{"formula": "BaAgGa3", "sg": "I4mm", "xc": "HSE06", "remark": "doubtful: it includes the strain energy of another functional's geometry", "E_form [eV/atom]": -0.37}
{"formula": "ordered Sn0.25Si0.75", "sg": "P-6m2", "xc": "GFN1-xTB (tight binding)", "volume per atom [Å³/atom]": 24.2}
{"formula": "ScPd2Zn3", "sg": "P6/mmm", "xc": "HSE06", "elastic stiffness constant C33 [GPa]": 214.3, "elastic stiffness constant C44 [GPa]": 42.67, "Poisson's ratio (Voigt–Reuss–Hill average)": 0.327, "longitudinal sound speed in the polycrystalline material [km/s]": 4.769, "transverse wave speed cT in a polycrystalline solid [km/s]": 2.418, "Debye temperature ΘD from the average sound velocity [K]": 318.1}
{"formula": "ordered Sc0.625Ga0.375N", "sg": "P4mm", "xc": "r2SCAN", "lowest ω_opt(Γ) (< 0 if imaginary) [cm⁻¹]": -83.46}
{"formula": "IrPdCuAl", "sg": "F-43m", "xc": "WC", "N(E) within ~0.2 eV of EF [states/eV per atom]": 0.378, "mean carrier speed at the Fermi energy [10⁵ m/s]": 5.399}
{"formula": "ZnAl2SiN4", "sg": "I-42m", "xc": "PET-MAD-S 1.6 (machine-learned potential)", "remark": "without LO-TO splitting", "top zone-centre optical mode [cm⁻¹]": 813}
{"formula": "NbNi3", "sg": "Pm-3n", "xc": "r2SCAN+rVV10", "N(E) within ~0.2 eV of EF [states/eV per atom]": 0.900}
{"formula": "AgPbBr3", "sg": "Pm", "xc": "PBEsol+D3(BJ)", "remark": "doubtful: it includes the strain energy of another functional's geometry", "E_form [eV/atom]": -0.74}
{"formula": "anatase TiO2", "case": "(001) in-plane biaxial strain of -1.6%", "xc": "HSE06", "theoretical VBM–CBM gap [eV]": 3.76, "experiment": "unstrained TiO2 (anatase, I41/amd): band gap 3.2 eV"}
{"formula": "CrGaNbVO8", "sg": "Cm", "xc": "PBEsol", "volume per atom [Å³/atom]": 11.9}
{"formula": "RuNiCu", "sg": "P3m1", "xc": "MACE-MPA-0 (machine-learned potential)", "elastic stiffness constant C44 [GPa]": 80.99, "Poisson's ratio (Voigt–Reuss–Hill average)": 0.301, "longitudinal sound speed in the polycrystalline material [km/s]": 5.644, "transverse wave speed cT in a polycrystalline solid [km/s]": 3.013, "Debye temperature ΘD from the average sound velocity [K]": 433.5}
{"formula": "CaLaZn3In", "sg": "P3m1", "case": "on the lattice of BaLaZn3In", "xc": "MACE-MPA-0 (machine-learned potential)", "lowest ω_opt(Γ) (< 0 if imaginary) [cm⁻¹]": 44.26}